Computed values

| Crystal | Symmetry | System | measured | Method | Remark | Highest optical phonon frequency at Γ [1/cm] |
|---|---|---|---|---|---|---|
| In2AlP2As | P3m1 | - | - | MACE-MPA-0+D3(BJ) (machine-learned potential) | without LO-TO splitting | 373 |
| CdPbSeTe | P3m1 | - | - | PET-MAD-S 1.6 (machine-learned potential) | without LO-TO splitting | 160 |
| 2H-SiGe | - | ε_biax = +1.6% in the (10-10) plane | Si0.5Ge0.5 (diamond-type random alloy, Fd-3m): highest zone-centre phonon = 490 cm⁻¹ (film, 300 K, Raman scattering) | GFN1-xTB (tight binding) | without LO-TO splitting | 326 |
| Al2PAs | R3m | ε_biax = -1.2% in the (0001) plane | - | GGA-PBE | without LO-TO splitting | 414 |
| TlIn3PAs3 | Amm2 | - | - | GFN1-xTB (tight binding) | without LO-TO splitting | 313 |
| SbAlPAs | R3m | - | - | PET-OMat-S (machine-learned potential) | without LO-TO splitting | 434 |
| Li2BiNbO6 | R-3 | - | - | PET-OMAD-S (machine-learned potential) | without LO-TO splitting | 752 |
| MoSSe | - | sheet | - | r²SCAN | without LO-TO splitting | 426 |
| Zn2SSe | P3m1 | P = 2 GPa | - | Stillinger-Weber (force field) | without LO-TO splitting | 470 |
| Bi2O2Te | I4/mmm | - | - | GGA-PBE | without LO-TO splitting | 382 |
| CV2 | P-3m1 | - | - | GFN1-xTB (tight binding) | without LO-TO splitting | 424 |
| rock-salt MgO | - | ε_biax = +3% in the (001) plane | unstrained MgO (rocksalt, Fm-3m): highest zone-centre phonon = 396 cm⁻¹ (single crystal, 300 K, infrared spectroscopic ellipsometry) | GGA-PBE | without LO-TO splitting | 433 |
| MgGeN2 | P3m1 | +1.5% uniaxial strain along [0001] | - | GGA-PBEsol | without LO-TO splitting | 810 |
| Ba2HfO4 | I4/mmm | P = 12 GPa | - | GGA-PBE | without LO-TO splitting | 611 |
| Li3Sb | P4/mmm | - | - | GGA-PBEsol | without LO-TO splitting | 369 |
| 2H-MoTe2 | P63/mmc | P = 0.5 GPa | MoTe2 (P63/mmc) at ambient pressure: highest zone-centre phonon = 290 cm⁻¹ (micro-Raman) | r2SCAN+rVV10 | without LO-TO splitting | 294 |
| HfV3C4 | C2/m | - | - | PET-OMat-S (machine-learned potential) | without LO-TO splitting | 721 |
| IrCoNi2Al4 | Pmmm | - | - | PET-OMat-S (machine-learned potential) | without LO-TO splitting | 420 |
| PbSiGe2 | P-4m2 | - | - | DFT-LDA | without LO-TO splitting | 366 |
| Zr2RhAuSn2 | R3m | - | - | MACE-MPA-0 (machine-learned potential) | without LO-TO splitting | 189 |
| Au2Pb | Fd-3m | - | - | r²SCAN | without LO-TO splitting | 174 |
| zinc-blende GaAs | F-43m | - | highest zone-centre phonon = 267.5 cm⁻¹ (zone-centre TO phonon) | PBE+D3(BJ) | without LO-TO splitting | 269 |
| CuIn4 | I4/mmm | - | - | PET-MAD-S 1.6 (machine-learned potential) | doubtful: it relaxed to a cell whose proportions differ from the given one's by over 8%; without LO-TO splitting | 137 |
| Al2B2N3P | Cm | - | - | PET-OMat-S (machine-learned potential) | without LO-TO splitting | 1334 |